Q: What does r²SCAN+rVV10 give for the (100) face of FeTaSe3 (space group P2_1/m)?
A: The work function Φ is 5.3 eV.

Task: estimate the DFT-r2SCAN result for Bi7FeGa16S32 (space group I4).
Answer: ρ_calc 4.43 g cm⁻³, formation energy ΔE_cp relative to the most competing phases 27 meV per atom and atomisation energy per atom 3.56 eV per atom

Q: What does r²SCAN+rVV10 give for Ba2IrO4 (space group I4/mmm) (remark: the magnetic order is undecided)?
A: The site magnetic moment (max.) is 0.24 μB, the magnetization is 0.00 T, the magnitude of the spin polarization at the Fermi level is 0.00 % and the energy by which FM order is favored over the best competing order is -2 meV per magnetic atom.
In experiments on it, the ordered moment is 0.34 μB (for Ir, muon spin rotation).

Q: What does DFT-r2SCAN give for Nb4W5 (space group I4/mmm)?
A: The magnetic moment is 0.0 μB per atom.

Q: What does the study of adsorption in HSE06+D4 (starting from r²SCAN's structures) give for the (100) face of zircon-type ZrSiO4?
A: The E_ads of H2O (HSE06+D4) is -1.06 eV.

Task: estimate the DFT-r2SCAN result for Y2GaAs (space group Cmcm).
Answer: bulk modulus K 75 GPa

Q: What does DFT-r2SCAN give for a neutral Zn vacancy in Mg3ZnN (space group Pm-3m)?
A: The vacancy-induced change in total magnetic moment is 0.00 μB.

Task: estimate the r²SCAN+U result for GdVO4 (space group I4_1/amd).
Answer: bulk modulus K 134 GPa
When it is measured, the bulk modulus is 114.6 GPa (powder, ultrasonic measurements).

Task: estimate the r²SCAN+rVV10 result for the (510) face of Sc5S2 (space group C2/c).
Answer: work function Φ 3.6 eV

Q: What does RPA, on RPBE's structures give for the (0001) face of Zr2Nb2C3 (space group R-3m) (sites: 2)?
A: The E_ads^RPA(CO) is -2.20 eV.

Task: estimate the r²SCAN+rVV10 result for GaAl2Sb3 (space group Cc).
Answer: ρ_calc 4.67 g cm⁻³, formation energy ΔE_cp relative to the most competing phases 3 meV per atom and atomisation energy per atom 3.36 eV per atom

Q: What does DFT-r2SCAN give for AuInSe2 (space group I-42m)?
A: The heat of formation is -0.5 eV per atom.